Computed values

formula & space group & system & method & remark & result & experimental value \\
\hline
tetragonal yttrium aluminum oxide Y₄Al₂O & I4/mmm & - & MACE-MPA-0 (machine-learned potential) & without LO-TO splitting & top optical phonon 398 cm⁻¹ & - \\
silver technetium bromide Ag₂TcBr₆ & - & Mg incorporated on the Ag sublattice (Mg(Ag)) in a sheet, substituted fraction x = 1/8 & HSE12s & - & density of states within about 0.4 eV of the Fermi level 0.391 states/eV per atom & - \\
cubic titanium ruthenium germanide TiRu₂Ge & Fm3̄m & (110)-oriented surface, film thickness 4.3 Å & r2SCAN+SOC & - & density of states within about 0.2 eV of the Fermi level 0.637 states/eV per atom & - \\
trigonal cesium tantalum bromide Cs₂TaBr₆ & P3̄m1 & - & PET-OMat-S (machine-learned potential) & - & lowest optical phonon at the zone centre (negative if imaginary) 28.69 cm⁻¹ & - \\
trigonal Cd₂HgSSe₂ & P3m1 & (112̄0)-oriented surface, film thickness 10.6 Å & DFT-HSE06 & - & mean distance to the nearest neighbour 2.565 Å; distance between the film's outermost nuclei 9.171 Å; shortest distance between two atoms 2.462 Å & - \\
Ag2Cu3Al8 & Cmmm & neutral Ag-on-Cu antisite (14-fold site), 26-atom cell & r2SCAN+rVV10 & - & density of states within about 0.4 eV of the Fermi level 0.234 states/eV per atom & - \\
MgZnSiO4 & Cm & - & LAK & - & mean electron mass 0.40 electron masses & - \\
ThS2 & Fm-3m & (311) surface, 11.9 Å film & DFT-PBEsol & - & ionization potential 5.40 eV & - \\
Pb4Cd2S3Se3 & C2/m & - & HISS+SOC & doubtful & mean electron mass 0.21 electron masses & - \\
antifluorite K₂IrBr₆ & - & - & DFT-r2SCAN & - & lattice constant a 10.30 Å; density 4.564 g/cm³; mean distance to the nearest neighbour 2.737 Å; shortest distance between two atoms 2.479 Å & a = 10.293 Å (270 K, synchrotron powder XRD) \\
orthorhombic intermetallic RhCuAl & Fmmm & - & N12 & doubtful: it relaxed to a cell whose proportions differ from the given one's by over 8% & density of states within about 0.4 eV of the Fermi level 0.408 states/eV per atom & - \\
monoclinic MgO₈Cl₂ & P2₁/c & neutral O vacancy (V(O)) (site 4 of 4), supercell size: 44 atoms, reference: pure elements & MS0 & doubtful: it includes the strain energy of another functional's geometry & defect formation energy 0.70 eV & - \\
orthorhombic Mg₂SiO₄ & Fddd & Ga incorporated on the Si sublattice (Ga(Si)), substituted fraction x = 1/4 & AM05 & - & net spin moment of the cell 0.999 μB; largest spin moment on one atom 0.110 μB & - \\
GeSi5C2 & P3m1 & (11-20) surface, 6.7 Å film & HSEsol & doubtful: this k-mesh is coarse for a metal & ionization potential 4.96 eV & - \\
Hf2Ti4In2C & I4/mmm & (101) surface, 14.7 Å film & vdW-DF3-opt2 & doubtful: it includes the strain energy of another functional's geometry & surface energy 1.82 J/m² & - \\
hexagonal intermetallic TbPdIn & P6̄2m & (101̄0)-oriented surface, film thickness 6.6 Å & MACE-MPA-0 (machine-learned potential) & - & surface energy 1.09 J/m² & - \\